[DFT (PBE)] NaBiO₂ (space group C2/c, #15): mean atomic volume = 16.1 Å^3/atom [experiment: volume 15.60 Å³/atom (diffraction)]
[vdW-DF-cx] Tl3TaSe4 (space group I-43m): mean atomic volume = 30.0 Å^3/atom
[DFT (r2SCAN)] K₂RhF₆ (space group P3̄m1, #164): mean atomic volume = 14.5 Å^3/atom
[DFT (r2SCAN)] U₄FeSi₃ (space group I4/mcm, #140): mean atomic volume = 18.6 Å^3/atom
[PBE+U] Bi2CoFeO6 (space group I4mm): mean atomic volume = 13.8 Å^3/atom
[DFT (r2SCAN)] CsTaCl₆ (space group P4₂/mcm, #132): mean atomic volume = 35.2 Å^3/atom
[r²SCAN+rVV10] AgCuSe (space group P4/nmm): mean atomic volume = 17.2 Å^3/atom [experiment: AgCuSe (Pmmn): volume 17.57 Å³/atom (diffraction)]
[DFT (r2SCAN)] ordered Hg₀.₅Zn₀.₅Te (space group P4̄m2, #115): mean atomic volume = 31.8 Å^3/atom
[DFT (r2SCAN)] ThNiAl₂ (space group Cmcm, #63): mean atomic volume = 19.0 Å^3/atom
[r²SCAN+rVV10] Na₃Ni₁₁Co₃O₂₈ (space group P1, #1), no spin: mean atomic volume = 11.5 Å^3/atom
[DFT (r2SCAN)] ordered Na₀.₈₇₅Li₀.₁₂₅ (space group Fm3̄m, #225): mean atomic volume = 35.6 Å^3/atom
[DFT (r2SCAN)] CaLa₂B₂N₄ (space group Immm, #71): mean atomic volume = 14.1 Å^3/atom
[DFT (PBE)] TbNiGa (space group Pnma): mean atomic volume = 18.2 Å^3/atom
[DFT (r2SCAN)] Na₄Ni₃InO₈ (space group C2/m, #12): mean atomic volume = 10.4 Å^3/atom
[r²SCAN+rVV10] Cs2NaVI6 (space group C2/m): mean atomic volume = 40.6 Å^3/atom
[r²SCAN+D4] LuMoO₄(IO₃) (space group P1̄, #2): mean atomic volume = 15.3 Å^3/atom
[DFT (r2SCAN)] CsReF₈ (space group P4/nmm, #129): mean atomic volume = 15.8 Å^3/atom
[DFT (PBEsol)] Fe₂Ni₃S₂ (space group R3̄m, #166): mean atomic volume = 12.6 Å^3/atom
[DFT (r2SCAN)] In₂Se₃ (space group Cc, #9): mean atomic volume = 30.1 Å^3/atom [experiment: In2Se3 (R-3m): volume 27.85 Å³/atom (diffraction)]
[r²SCAN+U] Ti2TcO6 (space group P42/mnm): mean atomic volume = 10.7 Å^3/atom
[r²SCAN+rVV10] BaBi₂O₄Cl (space group Cmmm, #65): mean atomic volume = 18.7 Å^3/atom
[DFT (r2SCAN)] Rb₄Sn (space group Im3̄m, #229): mean atomic volume = 70.2 Å^3/atom
[DFT (r2SCAN)] NaRh2B2 (space group Fddd), no spin: mean atomic volume = 13.9 Å^3/atom
[r²SCAN+U] 1T-VBr₂: mean atomic volume = 27.2 Å^3/atom